Computed values

Within HSE06 hybrid DFT, GaNiTa (space group Cmcm) (-3% (010) biaxial strain) is found to have a density of states within about 0.2 eV of the Fermi level of 0.277 states/eV per atom.
Within MACE-MPA-0 (machine-learned potential), Y4PSe2O (space group P2/m) is found to have a bulk modulus of 85 GPa.
Within MACE-MPA-0 (machine-learned potential), Al4CoGd2Ge2 (space group I4/mmm) is found to have a formation energy of -0.66 eV per atom.
Within PET-OMat-S (machine-learned potential), PtAl4Ge (space group P4/mmm) is found to have a bulk modulus of 86 GPa.
MoNi3Cu4 (space group P-4m2) was studied in DFT-LDA, where its elastic Debye temperature equals 372.6 K.
TaCo2Al (space group Fm-3m) (-2% biaxial strain in the (110) plane) was studied in MACE-MPA-0 (machine-learned potential), where its volume equals 12.6 Å³ per atom.
Within MACE-MPA-0 (machine-learned potential), Al2In (space group I4/mmm) is found to have a bulk modulus of 48 GPa.
Within rVV10, C40H60N2O6 (space group P-1) (at 2 GPa) is found to have a volume of 7.2 Å³ per atom. In experiments on C40H60N2O6 (P-1) at ambient pressure, the volume is 8.25 Å³/atom (120 K, diffraction).
PtHfS4 (space group P1) (P = 1.5 GPa) was studied in rev-vdW-DF2 (remark: doubtful), where its mean electron effective mass equals 0.70 electron masses.
Within rVV10, C2H3P (space group Cmc21) is found to have a volume of 12.7 Å³ per atom.
Within GGA-PBEsol, Ni2GeSi (space group P21) is found to have a density of states within about 0.2 eV of the Fermi level of 0.379 states/eV per atom.
InAgS (space group Ima2) was studied in r2SCAN+D3(BJ), where its density of states within about 0.4 eV of the Fermi level equals 0.247 states/eV per atom.
C24H14N2O2S2 (space group P21/c) was studied in r2SCAN+D3(BJ), where its formation energy equals -0.09 eV per atom.
Within r2SCAN meta-GGA, Cs8SeSTe2 (space group P2/m) (remark: doubtful) is found to have a hole mass (harmonic mean over directions) of 2.341 m_e.
Within HSE06 hybrid DFT, CoCs2SeSF (space group Cm) (uniaxial strain ε = +2% along [11-20]) is found to have a computed band gap of 1.90 eV.
Within BEEF-vdW, Ti4HfSiN2 (space group P-6m2) is found to have a computed band gap of 0.00 eV.
Li2MgSnTe4 (space group I-4) was studied in GGA-PBEsol, where its bulk modulus equals 25 GPa.
AlFeCu2O4 (space group P-3m1) was studied in GAM, where its largest spin moment on one atom equals 3.999 μB.
Within PBEsol+DMFT, SnTiTe4 (space group Cmc21) is found to have a largest lasting moment of a d shell in the paramagnet of 0.088 μB, a largest instantaneous moment of a d shell of 1.591 μB and a mass enhancement of the quasiparticles of 1.131.
Within GGA-PBEsol, CsBrF6 (space group R-3m) is found to have a formation energy of -1.63 eV per atom.
AgC2N3 (space group Pnma) (+2.4% (100) biaxial strain) was studied in mTASK (remark: doubtful), where its mean electron effective mass equals 0.81 electron masses.
Within r2SCAN+rVV10, BiHgLi (space group Cmcm) is found to have a formation energy of -0.19 eV per atom.
Within DFT-LDA, a sheet of PbFI (+1% uniaxial strain in its plane, at right angles to a shortest lattice vector) is found to have an electron affinity of 4.55 eV.
WPbCu6Te8 (space group F-43m) was studied in CAM-B3LYP, where its computed smallest direct gap equals 2.115 eV.